Calculated properties

YRhAl4Ge2 in R-3m
functional: LDA
N(E) within ~0.4 eV of EF: 0.273 states/eV per atom

Cd2HgO3 in Imm2, (010) surface plane, film 21.7 angstroms in thickness
functional: HISS+SOC
calculated VBM–CBM gap: 1.17 eV

PbFCl-type CeOCl in P4/nmm
functional: MS0
V/N: 19.1 Å³ per atom
experiment: volume = 19.08 Å³/atom (diffraction)

La2Ir4Sn3Sb in C222, Gd_La, 1 out of 6
functional: BEEF-vdW
N(E) within ~0.4 eV of EF: 0.624 states/eV per atom
spin polarization near the Fermi level: -18.87 %
total spin moment per cell: 7.016 μ_B
maximum site-projected spin moment: 6.724 μ_B

ordered Ga0.625Al0.375P0.25As0.75 in Pm, neutral P_Al (site 3 of 3), relative to the pure elements, supercell of 32 atoms
functional: optPBE-vdW
remark: doubtful: it includes the strain energy of another functional's geometry
energy of formation: 2.82 eV

Rh2CoAl4 in P4/mmm, neutral Co_Rh (site 2 of 2), supercell of 28 atoms
functional: WC
N(E) within ~0.4 eV of EF: 0.480 states/eV per atom

IrInO4 in P2/c, neutral In_Ir, supercell of 24 atoms
functional: rev-vdW-DF2
N(E) within ~0.4 eV of EF: 0.578 states/eV per atom

ScSbS3 in P21/m
functional: HSE06+D3(BJ)
calculated VBM–CBM gap: 1.16 eV

Rb2AuCl in R-3m
functional: PET-MAD-S 1.6 (machine-learned potential)
ΔEf: -1.21 eV/atom

Y4AsSe3 in Cmmm, neutral Se interstitial, 32-atom cell
functional: WC
N(E) within ~0.4 eV of EF: 0.373 states/eV per atom

Nb2MnPd in P4/mmm, Pt substituting for Pd, 1 in 8
functional: optB88-vdW
N(E) within ~0.4 eV of EF: 0.823 states/eV per atom

In5Sn in R32
functional: LDA
remark: doubtful: it includes the strain energy of another functional's geometry
ΔEf: 0.03 eV/atom

Ca2MnO4 in Cmce, neutral Mn vacancy, 28-atom cell
functional: LDA
remark: not the ground state
total spin moment per cell: 5 μ_B
maximum site-projected spin moment: 2.230 μ_B

ordered Ta0.5Nb2.5VC2 in Pm, neutral Vac_V (site 1 of 2), supercell of 24 atoms
functional: r²SCAN
N(E) within ~0.4 eV of EF: 0.502 states/eV per atom

FeNbO4 in C2/m, S_O (site 2 of 4), 1 out of 24
functional: HSE
remark: not the ground state
calculated maximum gap around the Fermi energy: 2.223 eV
calculated E_LUMO − E_HOMO: 2.223 eV
total spin moment per cell: 30 μ_B
maximum site-projected spin moment: 4.158 μ_B
experiment: undoped FeNbO4 (phase not stated): optical gap = 2.05 eV (indirect, photoelectrolysis quantum efficiency)

Sr2RuRhSi2 in P-4m2, Ge_Si, 12.5% Ge doping
functional: HSE
remark: doubtful: it relaxed to a cell whose proportions differ from the given one's by over 8%
N(E) within ~0.4 eV of EF: 0.440 states/eV per atom

La5Ge2Te in Fmmm, Bi_Ge (site 2 of 2), 1 out of 8
functional: r²SCAN
N(E) within ~0.4 eV of EF: 1.086 states/eV per atom

Hf2RuGe2 in P4/mbm
functional: SevenNet-0 (machine-learned potential)
VRH shear modulus G: 38.00 GPa
Hill-averaged Young's modulus: 106.2 GPa
second-order elastic constant C11: 219.2 GPa
second-order elastic constant C12: 194.3 GPa
second-order elastic constant C13: 135.3 GPa
second-order elastic constant C33: 205.4 GPa

Zr2TiAl in Fm-3m, (110) surface, 9.5 Å film
functional: r²SCAN
E_vac − EF: 3.96 eV

CoPTe in P213, (001) surface plane, film 5.8 angstroms in thickness
functional: r²SCAN
E_surf: 0.81 J/m^2

Ca6PdBi2, (10-10) film, about 7 Å thick (on the ordered crystal's own axes), with Mg for the outermost Ca
functional: GGA-PBEsol
calculated VBM–CBM gap: 0.00 eV

ordered In0.25Al0.5Ga0.25P0.75Sb0.25 in Pm
functional: GGA-PBEsol
remark: doubtful: the gap is so narrow that the bands may be inverted
average electron effective mass: 0.13 m_0

CaIn2PbCl6 in R3, neutral Xe_i, relative to the pure elements, supercell of 30 atoms
functional: AM05
remark: doubtful: it includes the strain energy of another functional's geometry
energy of formation: 0.90 eV

MgIn2Ga2 in P4/mbm, Hg_In, 1 out of 12
functional: GGA-PBEsol
N(E) within ~0.4 eV of EF: 0.448 states/eV per atom

ScOBr, neutral Sc_Br in a sheet, relative to the pure elements, supercell of 24 atoms
functional: HSE
remark: doubtful: it includes the strain energy of another functional's geometry
energy of formation: 6.16 eV

FePt5Zn4 in P4/mmm
functional: optB88-vdW
calculated VBM–CBM gap: 0.00 eV

Mn2Fe3Pd in C2/m
functional: GGA-PBEsol
remark: doubtful
longitudinal wave speed cL in a polycrystal: 6.016 km s⁻¹
vt (polycrystal): 3.595 km s⁻¹
θD^el: 526.9 K

Mn2Sn3O8 in C2/m, (110) surface plane, film 10.5 angstroms in thickness
functional: MACE-MPA-0 (machine-learned potential)
E_surf: 0.95 J/m^2

ordered W0.5Mo0.5S1.5Te0.5 in Cm
functional: PET-MAD-S 1.6+D3(BJ) (machine-learned potential)
bulk elastic modulus: 53 GPa

Ta2AlC in R3m, (11-20) surface plane, film 7.7 angstroms in thickness
functional: r²SCAN+D3(BJ)-ATM+SOC
calculated VBM–CBM gap: 0.00 eV
experiment: bulk Ta2AlC (211 MAX phase, P63/mmc): band gap = 0 eV (a metal, no gap)

tetragonal YSi2, Ce_Y, 1 out of 10
functional: HSE
substitution energy: -0.41 eV

Sc9Ga3O2 in P-3m1, Pb_Ga (site 2 of 2), 1 out of 6
functional: r²SCAN+SOC
substitution energy: 0.37 eV